Simulation summary

Cr2MoSe4Te2 (P3m1) by r2SCAN+rVV10 (remark: not the ground state; doubtful) -> a 3.316 angstrom, lattice parameter c 20.51 angstrom, mass density 6.556 g/cm³, average nearest-neighbour interatomic distance 2.527 angstrom, min. Se–1NN distance 2.445 angstrom, longest Se–X distance (X = first-shell neighbor) 2.446 angstrom
In2AlSb3 (I4/mmm), +3% uniaxial deformation along [110] by r2SCAN -> a 4.275 angstrom, lattice parameter c 17.83 angstrom, mass density 6.341 g/cm³, average nearest-neighbour interatomic distance 2.905 angstrom, min. In–1NN distance 2.974 angstrom, longest In–X distance (X = first-shell neighbor) 3.081 angstrom
AlO (Imm2), (010) in-plane biaxial strain of -2% by HSE06 -> a 2.894 angstrom, b-axis length 8.409 angstrom, lattice parameter c 4.673 angstrom, mass density 2.510 g/cm³, average nearest-neighbour interatomic distance 1.794 angstrom, min. Al–1NN distance 1.794 angstrom
CoTeI (P2_1/m) by r2SCAN+rVV10 -> a 6.285 angstrom, b-axis length 3.742 angstrom, lattice parameter c 6.657 angstrom, mass density 6.652 g/cm³, average nearest-neighbour interatomic distance 2.555 angstrom, interaxial angle β in the conventional cell 91.57 °
Cs2NaNF6 (Fm-3m) by HSE06 -> a 8.619 angstrom, mass density 4.324 g/cm³, average nearest-neighbour interatomic distance 2.135 angstrom
Y2FeC2 (C2/m), non-spin-polarized by PBEsol -> a 10.74 angstrom, b-axis length 4.961 angstrom, lattice parameter c 6.644 angstrom, mass density 5.691 g/cm³, average nearest-neighbour interatomic distance 2.060 angstrom
As4Te3S3 (Cm) by rev-vdW-DF2 -> a 13.56 angstrom, b-axis length 3.841 angstrom, lattice parameter c 9.671 angstrom, mass density 5.164 g/cm³, average nearest-neighbour interatomic distance 2.510 angstrom, interaxial angle β in the conventional cell 96.19 °
Cr6GaGe (Pm-3) by r2SCAN -> a 4.541 angstrom, mass density 8.056 g/cm³, average nearest-neighbour interatomic distance 2.334 angstrom, min. Ge–1NN distance 2.538 angstrom, longest Ge–X distance (X = first-shell neighbor) 2.538 angstrom
Cr3CP (Cmcm), non-spin-polarized by PBEsol -> a 2.850 angstrom, b-axis length 9.835 angstrom, lattice parameter c 7.255 angstrom, mass density 6.499 g/cm³, average nearest-neighbour interatomic distance 1.998 angstrom; vs experiment: Cr3CP (Cmcm): a = 3.051, b = 9.702, c = 7.295 Å (on the paper's own axes)
Sr3Sb2O8 (R-3m), -1% biaxial strain in the (0001) plane by r2SCAN -> a 5.875 angstrom, lattice parameter c 20.39 angstrom, mass density 5.186 g/cm³, average nearest-neighbour interatomic distance 2.008 angstrom, min. Sb–1NN distance 1.868 angstrom, longest Sb–X distance (X = first-shell neighbor) 1.879 angstrom
C2I4O2Pt2 (C2/c), (010) in-plane biaxial strain of -0.8% by r2SCAN+D3(BJ) -> a 10.58 angstrom, b-axis length 9.052 angstrom, lattice parameter c 12.92 angstrom, mass density 5.517 g/cm³, average nearest-neighbour interatomic distance 1.879 angstrom, min. O–1NN distance 1.137 angstrom
VFe4AlSi2 (R3m), -0.8% uniaxial strain along [0001] by r2SCAN -> a 3.933 angstrom, lattice parameter c 38.27 angstrom, mass density 6.948 g/cm³, average nearest-neighbour interatomic distance 2.345 angstrom, min. Fe–1NN distance 2.300 angstrom, longest Fe–X distance (X = first-shell neighbor) 2.834 angstrom
Ruddlesden–Popper Sr4Cr3O10, (001) in-plane biaxial strain of -1.6% by r2SCAN (remark: not the ground state) -> a 3.776 angstrom, lattice parameter c 28.31 angstrom, mass density 5.485 g/cm³, average nearest-neighbour interatomic distance 2.067 angstrom, min. O–1NN distance 1.888 angstrom, longest O–X distance (X = first-shell neighbor) 2.003 angstrom
Fe5Si (P4/mmm) by r2SCAN -> a 2.952 angstrom, lattice parameter c 7.937 angstrom, mass density 7.377 g/cm³, average nearest-neighbour interatomic distance 2.460 angstrom
CdSnAsSb (Cc), -1% uniaxial deformation along [001] by r2SCAN -> a 9.003 angstrom, b-axis length 9.034 angstrom, lattice parameter c 7.564 angstrom, mass density 5.653 g/cm³, average nearest-neighbour interatomic distance 2.686 angstrom, min. As–1NN distance 2.633 angstrom
NaBaVF6 (P312) by HSE06 -> a 5.638 angstrom, lattice parameter c 5.419 angstrom, mass density 3.621 g/cm³, average nearest-neighbour interatomic distance 2.061 angstrom, min. F–1NN distance 1.950 angstrom, longest F–X distance (X = first-shell neighbor) 1.950 angstrom